Simulation summary

- TaPbC2 (space group P3m1): r2SCAN+rVV10 volume 16.7 Å³/atom
- NaAg<sub>2</sub>AlF<sub>6</sub> (space group Fm-3m), under an applied pressure of 1.5 GPa: GLLB-SC mean electron mass 0.55 m_e
- Ba<sub>2</sub>ZnS<sub>3</sub> (space group Pnma): HSE06 volume 26.9 Å³/atom; vs observed: volume = 26.74 Å³/atom (diffraction)
- InGa<sub>5</sub>P<sub>2</sub>As<sub>4</sub> (space group Pm), under biaxial strain of +2.4% in the (001) plane, other dimensions fixed: HSE06 computed smallest direct gap 0.968 eV, hole mass (harmonic mean over directions) 0.139 m_e, energy relative to the unstrained cell 14.34 meV/atom, mean in-plane stress, positive in tension 3.949 GPa
- silver indium selenide (space group P4<sub>2</sub>/m), -0.5% strain applied along the [100] axis: vdW-DF2 hole mass (harmonic mean over directions) 1.237 m_e
- Pb<sub>2</sub>SnTiO<sub>6</sub> (space group Fm-3m): r²SCAN computed band gap 3.10 eV
- Rn (space group Im-3m): HSE06+D3 computed smallest direct gap 6.064 eV, energy relative to the fcc structure 4.88 meV/atom
- Co<sub>5</sub>Pd<sub>3</sub> (space group R3m), non-spin-polarized: r2SCAN+rVV10 (remark: doubtful: it includes the strain energy of another functional's geometry) energy relative to the ferromagnetic start 685.8 meV per Co atom